Crystal & Space group & System & observed & Method & Remark & Result \\
\hline
4H-germanium & - & +3% [11$\bar{2}$0]/[1$\bar{1}$00] shear strain & - & SevenNet-l3i5 (machine-learned potential) & - & strain energy 1.771 meV per atom; shear stress σ$_s$ 0.794 GPa \\
full-Heusler TiFe$_2$Ge & Fm$\bar{3}$m & - & - & DFT (r2SCAN) & - & G$_{Hill}$ 148.4 GPa; aggregate Young's modulus Y (VRH) 367.4 GPa; c$_{11}$ 428.1 GPa; c$_{12}$ 136.0 GPa; c$_{44}$ 150.1 GPa \\
Al2B4PAs5 & Cm & - & - & DFT (r2SCAN) & - & ΔE$_f$ -0.12 eV per atom \\
6R-tantalum disulfide & - & ε$_{biax}$ = -4.5% in the (0001) plane & - & vdW-DF-cx & - & DOS near E$_F$ (about ±0.2 eV) 0.540 states/eV per atom \\
NiFe & R-3m & - & NiFe (alloy, Fm-3m): saturation moment per atom 1.64 μB (magnetic induction) & r2SCAN+rVV10 & - & magnetic moment per atom 1.75 Bohr magnetons per atom \\
tetragonal Sr$_2$RhMnN & P4/mmm & - & - & MACE-MPA-0 (machine-learned potential) & - & ΔE$_f$ -0.04 eV per atom \\
monoclinic C$_4$H$_4$Cl$_2$HgN$_2$ & C2/c & - & - & MS-PBEl & - & calculated E$_g$ 2.50 eV \\
monoclinic PtNb$_2$Se$_6$ & C2/m & ε$_{biax}$ = -0.8% in the (010) plane & - & rev-vdW-DF2 & - & calculated E$_g$ 0.00 eV \\
cubic RhPb$_2$ & Fm$\bar{3}$m & - & - & PET-OMat-S (machine-learned potential) & - & G$_{Hill}$ 4.34 GPa; aggregate Young's modulus Y (VRH) 12.77 GPa; c$_{11}$ 100.5 GPa; c$_{12}$ 60.81 GPa; c$_{44}$ 0.33 GPa; ν$_H$ 0.471 \\
monoclinic In$_5$BiTe$_9$ & Cm & - & - & r2SCAN+D3(BJ) & - & ΔE$_f$ -0.36 eV per atom \\
Ag3SbTe4 & C2/m & - & - & DFT (r2SCAN) & - & lattice parameter along the a axis 11.76 Å; b 8.431 Å; lattice constant c 4.335 Å; mass per unit volume 7.388 g cm⁻³; mean nearest-neighbor separation 2.863 Å; ∠(a, c) of the conventional cell 90.78 degrees \\
sellaite (magnesium fluoride) & - & ε$_{biax}$ = -2% in the (001) plane & unstrained MgF2 (P42/mnm): volume 10.73 Å³/atom (diffraction) & optB88-vdW & - & average volume per atom 11.0 Å3/atom \\
orthorhombic Sn$_5$Pb$_3$Si$_2$ & Imm2 & ε$_{biax}$ = -4.5% in the (010) plane & - & DFT (r2SCAN) & - & lattice parameter along the a axis 4.317 Å; b 4.764 Å; lattice constant c 31.22 Å; mass per unit volume 6.575 g cm⁻³; mean nearest-neighbor separation 2.707 Å; shortest Si nearest-neighbour distance 2.601 Å \\
hexagonal ZrWN$_2$ & P$\bar{6}$ & ε$_{biax}$ = -1% in the (0001) plane & - & DFT (r2SCAN) & - & average volume per atom 11.6 Å3/atom \\
orthorhombic VTiTaGe$_3$ & Imm2 & - & - & MACE-MPA-0 (machine-learned potential) & - & average volume per atom 16.8 Å3/atom \\
Ti5Ni6Cu & Immm & - & - & r2SCAN+rVV10 & - & average volume per atom 12.9 Å3/atom \\
monoclinic Cs$_2$NiRhS$_4$ & P2/c & ε_[010] = -3%, uniaxial & - & DFT-PBEsol & - & average volume per atom 20.9 Å3/atom \\
orthorhombic Ge$_3$Si & Imm2 & - & - & HSEsol & - & calculated smallest direct gap 0.644 eV \\
orthorhombic VHf$_2$TaSi$_4$ & Pmmm & at p = 3 GPa & - & revTPSS & - & DOS near E$_F$ (about ±0.2 eV) 0.485 states/eV per atom \\
trigonal Mg$_4$Hg$_2$STe$_5$ & P3m1 & at p = 2 GPa & - & DFT (r2SCAN) & - & DOS near E$_F$ (about ±0.4 eV) 0.240 states/eV per atom \\
Ti3Cu7 & C2/m & on the lattice of Ti3Al7 & - & DFT-PBEsol & - & DOS near E$_F$ (about ±0.2 eV) 1.056 states/eV per atom; spin polarisation near the Fermi level 18.90 %; highest spin magnetic moment among all atomic sites 0.754 μ_B \\
rhombohedral Mg$_6$SnSSe$_6$ & R3m & - & - & DFT (r2SCAN) & - & average volume per atom 21.1 Å3/atom \\
monoclinic Sc$_5$Co & C2/m & - & - & DFT-PBEsol & - & ΔE$_f$ -0.11 eV per atom \\
tetragonal Al$_2$GeS & I$\bar{4}$2d & at p = 2 GPa & - & hybrid DFT (HSE06) & - & lattice parameter along the a axis 5.512 Å; lattice constant c 11.22 Å; mass per unit volume 3.092 g cm⁻³; mean nearest-neighbor separation 2.399 Å; shortest S nearest-neighbour distance 2.397 Å; maximum first-shell S–neighbour separation r$_{max}$ 2.397 Å \\
cubic AlSn$_2$TaO$_6$ & Fm$\bar{3}$m & - & - & DFT (r2SCAN) & doubtful & k at 589 nm 0.004 \\
monoclinic Cd$_3$Mg$_3$S$_2$Te$_4$ & Pm & - & - & DFT-PBEsol & - & ΔE$_f$ -0.69 eV per atom \\
monoclinic K$_3$Ba$_6$SbP$_2$O$_3$ & C2/m & - & - & hybrid DFT (HSE06) & - & m$_e$* 0.26 m_e \\
B1 rubidium chloride & - & - & volume 35.60 Å³/atom (diffraction) & DFT-PBEsol & - & average volume per atom 35.0 Å3/atom \\
tetragonal CaMgNiGa$_2$ & P4/mmm & - & - & DFT (LDA) & doubtful: it includes the strain energy of another functional's geometry & ΔE$_f$ -0.32 eV per atom \\
monoclinic PbSn$_2$HgS$_4$ & P2/m & - & - & PET-OMAD-S (machine-learned potential) & - & average volume per atom 23.2 Å3/atom \\
Au5FCl4 & I4/mmm & - & - & DFT (r2SCAN) & - & ΔE$_f$ -0.08 eV per atom \\
rhombohedral Sr$_2$PtLi & R3m & - & - & rMS-RPBEl & - & DOS near E$_F$ (about ±0.2 eV) 0.643 states/eV per atom \\